| crystal | symmetry | measured | method | longitudinal speed of sound [km/s] | transverse speed of sound [km/s] | Debye temperature [K] |
|---|---|---|---|---|---|---|
| Co₂Al₅ | P6₃/mmc, No. 194 | Debye temperature 601 K (single crystal, calorimetric, relaxation calorimetry) | vdW-DF3-opt2 | 7.46 | 4.41 | 608 |